Calculated properties

When InTe (tetragonal TlSe-type, I4/mcm) is measured, the band gap is 0.4 eV (77 K, scanning tunnelling spectroscopy). HSE06+D3(BJ) predicts that orthorhombic InTe (Fmm2) has a calculated band gap of 1.03 eV. PBEsol+SOC predicts that monoclinic Cu₃AlNi₂O₆ (C2/m) has a calculated band gap of 0.00 eV. hybrid DFT (HSE06) gives orthorhombic CsKNa₂C₄ (Pmm2) a calculated band gap of 4.88 eV. hybrid DFT (HSE06) predicts that cubic Rb₂NaCaF₆ (Fm-3m) (pressure: 12 GPa) (remark: doubtful: a missing or small moment may come from starting with too little spin, or none) has a calculated band gap of 0.00 eV. hybrid DFT (HSE06) gives cristobalite-type BAsO₄ (I-4) a calculated band gap of 6.83 eV. hybrid DFT (HSE06) predicts that MgAuGaSe3 (Cm) (on the lattice of MgAgGaSe3) has a calculated band gap of 0.65 eV. hybrid DFT (HSE06) gives monoclinic Nb₃Ge₅As (C2) a calculated band gap of 0.00 eV. DFT (PBEsol) predicts that ScTlGeBr6 (P312) has a calculated band gap of 2.47 eV. vdW-DF-C09 gives Ti4MoPt (P4/mmm) a calculated band gap of 0.00 eV. HSE12 predicts that tetragonal BeCu₂GeS₄ (I-42m) has a calculated band gap of 2.16 eV. HISS predicts that trigonal AgNiSb₂ (P-3m1) has a calculated band gap of 0.00 eV. vdW-DF3-opt1 predicts that hexagonal NaBeP (P6₃/mmc) has a calculated band gap of 1.42 eV. HSE06+D3(BJ) predicts that triclinic C₆H₄ClNO₂ (P1) (pressure: 1 GPa) has a calculated band gap of 4.22 eV. hybrid DFT (HSE06) predicts that tetragonal BaRhAl₄Si₂ (P4/mmm) has a calculated band gap of 0.00 eV. r²SCAN+SOC predicts that HfNbSi2CGe3 (Cm) has a calculated band gap of 0.00 eV. HSE03 gives cubic HfTi₃CN₃ (Pm-3m) a calculated band gap of 0.00 eV. DFT (PBEsol) gives cubic NbCo₂Cu (Fm-3m) (constrained to the NbCo₂Al lattice) a calculated band gap of 0.00 eV. rVV10 gives monoclinic Li₂CS₃ (P2₁/m) a calculated band gap of 1.26 eV. As measured, unstrained Y2O3 (Ia-3) has a band gap of 5.6 eV (approximate value). GLLB-SC gives A-type Y₂O₃ (P-3m1) (+2.4% isotropic strain within the (0001) plane) a calculated band gap of 7.37 eV. hybrid DFT (HSE06) predicts that Sr2MgCu (P4mm) has a calculated band gap of 0.00 eV. HSE03 gives monoclinic Cu₂Au₂Ag (C2/c) (+1.5% biaxial (001) strain at constant perpendicular cell length) a calculated band gap of 0.00 eV. In experiments on GaAl2N3 (alloy, P63mc), the band gap is 4.87 eV (film, optical transmittance and reflectance). mTASK gives tetragonal GaAl₂N₃ (I-4m2) a calculated band gap of 4.59 eV. hybrid DFT (HSE06) gives orthorhombic Ca₂ScC₃ (Immm) a calculated band gap of 0.00 eV. hybrid DFT (HSE06) predicts that L12 TaCo₃ (Pm-3m) (+0.75% isotropic strain within the (001) plane) has a calculated band gap of 0.00 eV. HSE06+D3(BJ) predicts that monoclinic ZrSn₂Te₆ (C2/m) has a calculated band gap of 0.00 eV. r²SCAN+rVV10 predicts that BaTiNb2O8 (P-3m1) has a calculated band gap of 3.39 eV. AM05 gives tetragonal Sr₂TiNbO₆ (I4/m) (+3% strain along the [110] axis, no transverse cell relaxation) a calculated band gap of 0.00 eV. r²SCAN+D3(BJ)-ATM gives HgB2C8N8 (P-3m1) a calculated band gap of 5.09 eV. PBEsol+D3(BJ) gives trigonal Cu₄SSeTe₂ (P3m1) (+3% biaxial (10-10) strain at constant perpendicular cell length) a calculated band gap of 0.00 eV. r²SCAN50 predicts that CaB2SiO6 (R-3) has a calculated band gap of 11.58 eV. evGW0@r²SCAN predicts that monoclinic Cu₂CdSiSTe₂Se (Cm) (under +1.2% shear between [100] and [010]) has a calculated band gap of 0.99 eV. r²SCANh gives rhombohedral TeSe₂ (R-3m) (+1.5% strain along the [1-100] axis, no transverse cell relaxation) (remark: doubtful) a calculated band gap of 0.45 eV.